Simulation summary

Zr2CN (P4/mmm) by PET-OMAD-S (machine-learned potential) => cell volume per atom 12.2 Å³/atom
boron nitride (P63/mmc) by vdW-DF-cx => cell volume per atom 8.8 Å³/atom; vs experiment: volume 9.04 Å³/atom (diffraction)
cubic Ag2O (Pn-3m), +1.6% biaxial strain in the (001) plane by MACE-MPA-0+D3(BJ) (machine-learned potential) => cell volume per atom 18.1 Å³/atom; vs experiment: unstrained Ag2O (Pn-3m): volume 17.98 Å³/atom (diffraction)
HfTaSi (Amm2), uniaxially strained by +3% along [010] by CHGNet 0.3.0 (machine-learned potential) => cell volume per atom 17.6 Å³/atom
GdAgSSe (I41md) by DFT-PBEsol => cell volume per atom 22.7 Å³/atom
ordered Ta0.5Nb0.5N (C2/m), uniaxially strained by -0.8% along [100] by CHGNet 0.3.0 (machine-learned potential) => cell volume per atom 11.0 Å³/atom
Pd3NiGe4 (Pm), at 7.5 gigapascals by RPBE => cell volume per atom 15.4 Å³/atom
CoCuAl2 (P2/m) by DFT-PBEsol => cell volume per atom 12.5 Å³/atom
9R-zinc sulfide (R3m) by MACE-MPA-0 (machine-learned potential) => cell volume per atom 20.2 Å³/atom; vs experiment: ZnS (8-layer polytype, P63mc): volume 19.71 Å³/atom (diffraction)
Ga3P2Sb (P3m1) by DFT-PBE => cell volume per atom 23.8 Å³/atom
ordered InGa0.5Al0.5O3 (R3), ε_biax = +1% in the (11-20) plane by MACE-MPA-0 (machine-learned potential) => cell volume per atom 11.3 Å³/atom
W2S3Se (P3m1), +0.5% biaxial strain in the (0001) plane by PBE+D3(BJ) => cell volume per atom 18.1 Å³/atom